crystal; symmetry; method; remark; atomic volume [A^3/atom]; lab value
Co3Fe; Pm-3m; PET-OMat-S (machine-learned potential); -; 11.1; -
ordered Rb0.5K1.5SeBr6; P-4m2; PET-OMat-S (machine-learned potential); -; 34.6; -
ordered Cd0.25Zn0.75O; Pm; DFT (r2SCAN); -; 12.9; -
ordered InTe0.25S0.75; Pm; PET-OMAD-S (machine-learned potential); doubtful: it relaxed to a cell whose proportions differ from the given one's by over 8%; 25.3; -
SiO2; Pna21; PET-OMAD-S (machine-learned potential); -; 15.2; SiO2 (P3221): volume 12.56 Å³/atom (diffraction)
Zn3GeO4; R3m; SevenNet-0 (machine-learned potential); -; 12.8; -
rock-salt LaS; Fm-3m; DFT (PBE); -; 25.4; volume 25.08 Å³/atom (diffraction)
LiAg2Cd; Fm-3m; DFT (PBE); -; 18.0; -
Mn4Co3NiAl4Si4; P-43m; PET-OMat-S (machine-learned potential); -; 11.2; -
alpha-GeTe; R3m; DFT (LDA); -; 25.4; GeTe (Fm-3m): volume 27.16 Å³/atom (diffraction)
Bh-ordered CoPt; -; DFT (r2SCAN); -; 13.4; CoPt (P4/mmm): volume 13.34 Å³/atom (diffraction)
ZrSn2GeO8; I-4; MACE-MPA-0+D3(BJ) (machine-learned potential); -; 11.1; -
Ag2Au3In5; Pm; DFT (LDA); -; 20.4; -
Na2O; Fm-3m; DFT (PBE); -; 14.8; volume 14.25 Å³/atom (diffraction)
ordered CsBr0.5Cl0.5; R-3m; DFT (PBEsol); -; 43.6; -
Ti3GeO8; C2/m; MACE-MPA-0 (machine-learned potential); -; 10.4; -
rock-salt ZnO; -; MACE-MPA-0 (machine-learned potential); -; 10.2; ZnO (P63mc): volume 11.90 Å³/atom (293 K, diffraction)
ordered In0.5Al0.125Ga0.375S0.5Se0.5; Pm; MACE-MPA-0+D3(BJ) (machine-learned potential); -; 25.9; -
ordered Ta1.5Nb1.5C2N; Pm; MACE-MPA-0 (machine-learned potential); -; 12.0; -
Ge4SnSiN8; R3m; PET-MAD-S 1.6 (machine-learned potential); -; 10.2; -
monoclinic Li2ZrO3; C2/c; rigid-ion Morse (force field); -; 10.1; -
wulfenite (PbMoO4); -; PET-OMat-S (machine-learned potential); -; 15.5; volume 14.88 Å³/atom (diffraction)
Hf2TiN3; R32; SevenNet-0 (machine-learned potential); -; 11.3; -
Mg3Zn5S8; Pm; DFT (LDA); -; 19.8; -
Ba2SrZr2SnO9; Cmmm; DFT (PBEsol); -; 14.3; -
YTaSe2S4; Pm; PBE+D3(BJ); -; 21.3; -
ordered Ta0.5Nb1.5O5; Pm; DFT (PBE); -; 17.8; -
Te2Se; C2; PBE+D3(BJ); -; 28.9; -
ordered Ga0.75Al0.25P0.75Sb0.25; Pmm2; DFT (PBEsol); -; 22.1; -
orthorhombic NiSi; Pnma; DFT (PBEsol); -; 11.8; volume 12.15 Å³/atom (diffraction)
Ti4Co3IrSb4; P-43m; PET-OMat-S (machine-learned potential); -; 17.8; -
ZrSnS4; C2/m; r2SCAN+rVV10; -; 23.2; -